DFT results

* Na3SeH (Pm-3m): HSE06 calculated band gap 3.82 eV
* Sc8Te (P-62m, #189), (10-10) facet, 7.2-Å-thick slab: r2SCAN calculated band gap 0.00 eV
* SiBiTe3 (R-3), sheet, 1 layer: r2SCAN calculated band gap 1.72 eV; vs experiment: bulk SiBiTe3 (R-3): band gap 0.25 eV (infrared absorption edge)
* Ta4Cr, (100)-oriented film, around 7 Å thick, {210} surface in the parent cubic setting: HSE06 calculated band gap 0.00 eV
* diphosphorus triselenide (C2/m, #12): HSE06+D3 calculated band gap 0.92 eV
* PbGeSn4S4TeSe (Cm): OFR2 calculated band gap 0.82 eV
* Sr2PtZn (P21/m, #11), (010) facet, 8.8-Å-thick slab: HSE06 calculated band gap 0.00 eV
* AgCu3 (Imma, #74), (001) facet, 14.8-Å-thick slab: optPBE-vdW calculated band gap 0.00 eV
* Rh3Cu7 (C2/m), (110) surface, 14.1 Å film: HSEsol calculated band gap 0.00 eV
* ordered Sn0.8Ge0.2Se (I4, #79), (100) facet, 13.9-Å-thick slab: HSE06 calculated band gap 0.63 eV
* Ti3AlO (Cmcm, #63), (110) facet, 8.7-Å-thick slab: HSE06 calculated band gap 0.00 eV
* MoPd2 (R-3m, #166), (0001) facet, 20.2-Å-thick slab: r2SCAN+rVV10 calculated band gap 0.00 eV
* MgTiZn (P4/nmm), (100) surface, 7.9 Å film: LDA calculated band gap 0.00 eV
* In2Ga2AlN5 (C2, #5): HSE06 calculated band gap 2.16 eV
* Sr4Ti4O11 (Pmm2): PBEsol+DMFT calculated band gap 0.00 eV
* Cu3Sn (I4/mmm, #139), (100) facet, 5.7-Å-thick slab: r2SCAN+SOC calculated band gap 0.00 eV; vs experiment: bulk Cu3Sn (Cmcm): band gap 0 eV (metallic, no gap)